Simulation summary

When RhMn₂Hf₃ (space group P4/mmm, no. 123) is calculated with DFT-r2SCAN, the V/N is 16.1 Å3/atom. When HfNaRbCl₆ (space group P3̄1c, no. 163) is calculated with r2SCAN+rVV10, the V/N is 30.9 Å3/atom. When Al₂AuMn (space group P4/mmm, no. 123) is calculated with DFT-r2SCAN, the V/N is 14.9 Å3/atom. When AgMn3Sn2S8 (space group R3m) is calculated with DFT-r2SCAN, the V/N is 21.1 Å3/atom. When Ca2ZnSi (space group Amm2) is calculated with DFT-r2SCAN, the V/N is 25.2 Å3/atom. We ran DFT-r2SCAN on TaCaO₂N (space group I4/mcm, no. 140) and found that its V/N is 12.1 Å3/atom. When Ba3Ag3Au2 (space group Cmcm) is calculated with DFT-r2SCAN, the V/N is 31.0 Å3/atom. When Pb₂AgLiF₆ (space group R3̄, no. 148) is calculated with DFT-r2SCAN, the V/N is 14.7 Å3/atom. We ran r2SCAN+rVV10 on TaIBr3 (space group Immm) and found that its V/N is 30.9 Å3/atom. When perovskite-type Rh₃TmB is calculated with DFT-r2SCAN, the V/N is 14.2 Å3/atom. Experiment gives it a volume of 14.24 Å³/atom (diffraction). We ran r2SCAN+U on WLi₃O₄ (space group P1̄, no. 2) and found that its V/N is 9.0 Å3/atom. We ran DFT-r2SCAN on In₃Hf₂ (space group Fdd2, no. 43) and found that its V/N is 21.8 Å3/atom. When TiLaO₂N (space group P1, no. 1) is calculated with DFT-r2SCAN, the V/N is 12.3 Å3/atom. We ran DFT-r2SCAN on PdIrHf₂ (space group Cmcm, no. 63) and found that its V/N is 18.3 Å3/atom. When Al₂Au₈Si (space group Immm, no. 71) is calculated with DFT-r2SCAN, the V/N is 17.2 Å3/atom. We ran r2SCAN+U on ordered Sr₃.₅Ca₀.₅CoFe₃O₁₂ (space group Amm2, no. 38) and found that its V/N is 11.3 Å3/atom. We ran DFT-r2SCAN on Al₄CoHf (space group Pmma, no. 51) and found that its V/N is 15.5 Å3/atom. When Sc₃YNa₄Se₈ (space group R3̄m, no. 166) is calculated with DFT-r2SCAN, the V/N is 23.6 Å3/atom. We ran r2SCAN+U on BaDy2CuO5 (space group Pnma) and found that its V/N is 13.6 Å3/atom. Experimentally, it has a volume of 13.73 Å³/atom (diffraction). We ran r2SCAN+rVV10 on TiHTeI (space group R3m, no. 160) and found that its V/N is 20.8 Å3/atom. We ran DFT-r2SCAN on CrAgS₂ (space group R3m, no. 160) and found that its V/N is 18.3 Å3/atom. In the lab, it shows a volume of 17.93 Å³/atom (4 K, diffraction). We ran DFT-r2SCAN on BiSn₃Pt₄Ca₂ (space group P4̄m2, no. 115) and found that its V/N is 23.1 Å3/atom. We ran DFT-r2SCAN on Lu₂Ba₃O₅F₂ (space group I4/mmm, no. 139) and found that its V/N is 17.4 Å3/atom. When Sn₂AgNaBr₆ (space group R3, no. 146) is calculated with r2SCAN+rVV10, the V/N is 31.7 Å3/atom.